{"compound": "red ZnP2", "system": "(001) slab, 13.8 Å film", "method": "HSE06@PBE", "CBM depth below vacuum [eV]": 3.30}
{"compound": "Th2CeO6", "space_group": "Immm", "system": "(001) slab, 5.8 Å film", "method": "r2SCAN+D4", "CBM depth below vacuum [eV]": 2.48}
{"compound": "HfO2", "space_group": "P42/nmc", "system": "(100) surface, 3.6 Å film", "method": "DFT-PBEsol", "CBM depth below vacuum [eV]": 2.21, "expt.": "HfO2 (phase not stated): electron affinity 2.7 eV"}
{"compound": "rock-salt RbH", "space_group": "Fm-3m", "system": "(110) slab, 12.6 Å film", "method": "TPSS", "CBM depth below vacuum [eV]": 0.71}
{"compound": "K2Sb2HfS6", "space_group": "P-3", "system": "(10-10) slab, 17.6 Å film", "method": "B3LYP+D3(BJ)", "CBM depth below vacuum [eV]": 2.07}
{"compound": "γ-InSe", "space_group": "R3m", "system": "sheet, 3 layers", "method": "r2SCAN+rVV10", "CBM depth below vacuum [eV]": 4.61, "expt.": "InSe (layered, R3m): electron affinity 4.45 eV (few layers)"}
{"compound": "HgSO4", "system": "sheet", "method": "revPBE+D3(BJ)", "CBM depth below vacuum [eV]": 4.90}
{"compound": "Hf2SnS6", "system": "sheet", "method": "DFT-PBEsol", "CBM depth below vacuum [eV]": 5.48}